First-principles data

With DFT-r2SCAN, we obtain for Mn3 Pt1 [P6₃/mmc, #194] a largest atomic moment of 3.95 μB, a magnetisation of 0.73 T, a size of the spin polarisation at Fermi level of 22 % and a lead of parallel spins over the best other order of -209 meV per magnetic atom. When Mn3 Pt1 (Cu3Au type, Pm-3m) is measured, the ordered moment is 3 μB (for Mn, 77 K, atomically ordered).
Calculations on H1 N4 Ni1 Sc4 [I4/mmm, #139] with DFT-r2SCAN (remark: the magnetic order is undecided) yield a largest atomic moment of 0.93 μB, a magnetisation of 0.11 T, a size of the spin polarisation at Fermi level of 15 % and a lead of parallel spins over the best other order of 2 meV per magnetic atom.
Calculations on CuCrS2 [P63mc] with r²SCAN+rVV10 yield a largest atomic moment of 2.73 μB, a magnetisation of 0.00 T and a lead of parallel spins over the best other order of -2 meV per magnetic atom. In experiments on CuCrS2 (R3m), the ordered moment is 2.37 μB (for Cr, by neutron diffraction).
Calculations on K1 S3 U1 [I4/mcm, #140] with DFT-r2SCAN yield a largest atomic moment of 1.22 μB, a magnetisation of 0.00 T and a lead of parallel spins over the best other order of -23 meV per magnetic atom.
Calculations on ScTaMn3Co [P213] with DFT-r2SCAN yield a largest atomic moment of 3.11 μB, a magnetisation of 1.04 T and a size of the spin polarisation at Fermi level of 46 %.
With r²SCAN+U, we obtain for Tl3MoF6 [R-3] (remark: the magnetic order is undecided) a largest atomic moment of 1.76 μB, a magnetisation of 0.18 T and a lead of parallel spins over the best other order of 0.0 meV per magnetic atom.
With DFT-r2SCAN, we obtain for RaBa [Cmcm] a largest atomic moment of 0.13 μB, a magnetisation of 0.00 T and a size of the spin polarisation at Fermi level of 0.00 %.
With r²SCAN+U, we obtain for Ba2 Cu2 Gd2 O11 Ti2 [Pmc2₁, #26] (remark: the magnetic order is undecided) a largest atomic moment of 6.89 μB, a magnetisation of 0.00 T and a lead of parallel spins over the best other order of -88 meV per magnetic atom.
Calculations on ilmenite NiTiO₃ [R-3, #148] with DFT-r2SCAN yield a largest atomic moment of 1.62 μB, a magnetisation of 0.00 T and a lead of parallel spins over the best other order of -5 meV per magnetic atom. In experiments on it, the ordered moment is 2.25 μB (for Ni) and the saturation moment per atom is 0.446 μB (in a saturating field, 1.5 K, pulsed-field magnetisation).
Calculations on double perovskite Sr₂VMoO₆ with DFT-r2SCAN yield a largest atomic moment of 1.30 μB, a magnetisation of 0.00 T, a size of the spin polarisation at Fermi level of 0.00 % and a lead of parallel spins over the best other order of -172 meV per magnetic atom.
Calculations on B6 Co1 Er2 [P4/mbm, #127] with DFT-r2SCAN (remark: 4f moments left out) yield a largest atomic moment of 0.56 μB, a magnetisation of 0.08 T, a size of the spin polarisation at Fermi level of 20 % and a lead of parallel spins over the best other order of 7 meV per magnetic atom.
Calculations on monoclinic double perovskite Pb₂CoTeO₆ [P2₁/c, #14] with r²SCAN+U yield a largest atomic moment of 2.63 μB, a magnetisation of 0.00 T and a lead of parallel spins over the best other order of -14 meV per magnetic atom. Measurements on it find an ordered moment of 2.43 μB (monoclinic ordered double perovskite, for Co, 5 K, neutron powder diffraction).